r²SCAN gives BaHfV2O7 in Imma a formation energy of -2.9 eV per atom.

r²SCAN predicts that Sn₄C₃Ge in P3m1 (+1.5% biaxial strain in (112̄0), no Poisson relaxation) has a calculated band gap of 0.0 eV.

rSCAN gives TiVO3 in R-3 (+2% biaxial strain in the (0001) plane) (remark: not the ground state) a largest spin moment on one atom of 2.118 μB.

GGA-PBEsol gives YNbO₄ in P4̄m2 a volume of 11 Å³ per atom. Experimentally, YNbO4 (C2/c) has a volume of 12.22 Å³/atom (diffraction).

GGA-PBE gives Ba2TiMnO6 in P4/mmm (remark: not the ground state) a magnetic moment of 0.3 μB per atom.

PET-OMat-S (machine-learned potential) predicts that WMoSTe₃ in P3m1 (remark: doubtful: it includes the strain energy of another functional's geometry) has a formation energy of -0.3 eV per atom.

GFN1-xTB (tight binding) gives PbSi₃C₄ in P3m1 a lowest optical phonon at the zone centre (negative if imaginary) of 91.45 cm⁻¹.

GGA-PBE predicts that Hf₄NiGa₅ in P4/m has a largest spin moment on one atom of 0.000 μB.